Lu$_2$NbVO$_8$ in I-4
functional: DFT (PBEsol)
maximum zone-centre vibrational frequency of the computational cell: 803.8 1/cm

ClF$_5$ in Cmc2$_1$
functional: GW (G0W0@r²SCAN)
theoretical E$_g$^dir: 7.880 eV

Sr2CuO2Cl in R-3m
functional: r2SCAN meta-GGA
volume per atom: 21.3 Å3/atom
measured: Sr2CuO2Cl (P3121): volume 21.34 Å³/atom (diffraction)

Ti2Ga in P-62m
functional: PET-OMat-S (machine-learned potential)
volume per atom: 16.7 Å3/atom
measured: Ti2Ga (P63/mmc): volume 16.15 Å³/atom (diffraction)

ZrCo2P2 in P-3m1
functional: LAK
DOS within ~0.2 eV of E$_F$: 0.816 states/eV per atom

CaMoO4 in P2/c
functional: DFT (PBEsol)
remark: doubtful: it relaxed to a cell whose proportions differ from the given one's by over 8%; without LO-TO splitting
highest optical phonon frequency at Γ: 864 1/cm
measured: CaMoO4 (I41/a): highest zone-centre phonon 877 cm⁻¹ (Raman spectroscopy)

Rb$_2$LiBi in Cmcm
functional: HSE06 hybrid DFT
crystallographic density D$_x$: 3.857 g cm⁻³
average nearest-neighbor distance: 3.272 angstrom
a-axis length: 11.26 angstrom
unit-cell parameter b: 8.927 angstrom
unit-cell edge length c: 6.628 angstrom
average of the 2 shortest interatomic distances from the Li site: 2.752 angstrom

YTi$_2$Mn$_3$ in P4/mmm
functional: r2SCAN meta-GGA
remark: doubtful
lowest optical phonon frequency at Γ (imaginary shown as negative): 69.78 1/cm

Na$_2$Be$_2$PAs in P-6m2
functional: r2SCAN meta-GGA
electron effective mass m*: 0.55 m_0

InAl3P2As2 in R3m, +2% biaxial strain in the (0001) plane
functional: SevenNet-0 (machine-learned potential)
volume per atom: 24.0 Å3/atom

CrIr$_3$ in Pm-3m
functional: MACE-MPA-0 (machine-learned potential)
remark: without LO-TO splitting
highest optical phonon frequency at Γ: 183 1/cm

MnCrAlB$_2$ in C2/m
functional: optB88-vdW+SOC
DOS within ~0.4 eV of E$_F$: 0.452 states/eV per atom

Ca2VO3 in Immm
functional: r2SCAN meta-GGA
total magnetic moment per atom: 0.00 Bohr magnetons per atom

Ta2Nb3 in Fmmm
functional: MACE-MPA-0 (machine-learned potential)
lowest optical phonon frequency at Γ (imaginary shown as negative): 38.06 1/cm

MgBeHg$_2$Te$_4$ in I-42m
functional: DFT (PBEsol)
K$_0$: 44 GPa

SrWS$_4$ in I4$_1$/a
functional: DFT (PBEsol)
elastic stiffness c13: 28.71 GPa
elastic stiffness c33: 48.71 GPa
elastic stiffness c44: 13.00 GPa
Poisson's ratio (Hill): 0.361
longitudinal sound velocity v$_l$ (polycrystalline): 3.490 km/s
v$_t$ (polycrystal): 1.629 km/s

Mg$_2$SiO$_4$ in P-3m1, +1.5% biaxial strain in the (0001) plane, other dimensions held
functional: vdW-DF-cx
theoretical E$_g$^dir: 4.707 eV
measured: unstrained Mg2SiO4 (forsterite, Pnma): band gap 8.8 eV

Ba2NiAgAs2 in P-6m2
functional: r2SCAN meta-GGA
crystallographic density D$_x$: 6.267 g cm⁻³
average nearest-neighbor distance: 2.820 angstrom
a-axis length: 4.387 angstrom
unit-cell edge length c: 9.398 angstrom
average of the 3 shortest interatomic distances from the Ag site: 2.533 angstrom

K$_2$InBiBr$_6$ in R3
functional: DFT (PBEsol)
volume per atom: 37.7 Å3/atom

ordered Mg$_{0.25}$Cd$_{0.5}$Zn$_{0.25}$ in Fm-3m
functional: DFT (PBEsol)
remark: doubtful: the cell is unstable against strain in DFT
elastic stiffness c11: 39.50 GPa
elastic stiffness c12: 62.50 GPa
elastic stiffness c44: 9.86 GPa

Ta$_2$ZnAl in Amm2, +2% biaxial strain in the (001) plane
functional: HSEsol
DOS within ~0.2 eV of E$_F$: 0.335 states/eV per atom
mean Fermi velocity ⟨v$_F$⟩: 4.878 10⁵ m/s
total energy per atom referenced to zero strain: 13.60 meV atom⁻¹
average of the two in-plane principal stresses (tension taken as positive): 6.729 GPa

CaTe in Pm-3m, at 1.5 GPa
functional: WC
theoretical E$_{gap}$: 0.00 eV
measured: CaTe (Fm-3m) at ambient pressure: optical gap 4.1 eV

half-Heusler LiZnP
functional: r2SCAN meta-GGA
a-axis length: 5.703 angstrom
crystallographic density D$_x$: 3.700 g cm⁻³
average nearest-neighbor distance: 2.469 angstrom
shortest Li–X distance (X in the first shell): 2.469 angstrom
longest Li–neighbour distance in the first coordination sphere: 2.469 angstrom
measured: a = 5.756 Å (powder)

Rh$_3$Ag$_2$Sb in P-3m1, +2.4% biaxial strain in the (0001) plane
functional: PET-OMAD-S (machine-learned potential)
remark: without LO-TO splitting
highest optical phonon frequency at Γ: 226 1/cm